PtNiTe2 (No. 160) was studied in optB88-vdW, where its enthalpy of formation equals -0.22 eV per atom.
WC-type niobium nitride ((11-20) biaxial strain, ε = +0.75%) was studied in GGA-PBE, where its N(E) within ~0.2 eV of EF equals 0.107 states/eV per atom, its strain energy equals 2.530 meV/atom and its half-trace of the in-plane stress tensor (compression negative) equals 5.138 GPa.
ordered AlAs0.5Sb0.5 (No. 160) was studied in PW91, where its me* equals 0.11 m0.
Within r2SCAN+D3(BJ), MgCd2SnO4 (Amm2) (-1% uniaxial strain along [010]) is found to have a calculated bandgap of 0.82 eV.
cooperite (platinum(II) sulfide) was studied in GGA-PBE (remark: without LO-TO splitting), where its top zone-centre optical mode equals 455 cm⁻¹.
In experiments on Cs2CdSe2O6 (R-3m), the volume is 18.52 Å³/atom (298 K, diffraction). Cs2CdSe2O6 (No. 166) was studied in GGA-PBE, where its V/N equals 19.8 Å³/atom.
Within r2SCAN+rVV10, HfWS5 (No. 107) (pressurized to 3 GPa) is found to have a N(E) within ~0.2 eV of EF of 0.434 states/eV per atom.
Zn4HfSnO8 (P2/m) (on the lattice of Cd4HfSnO8) was studied in r²SCAN, where its mean NN distance equals 2.025 Å and its average nearest-neighbor distance at the 6-coordinate Zn site equals 2.445 Å.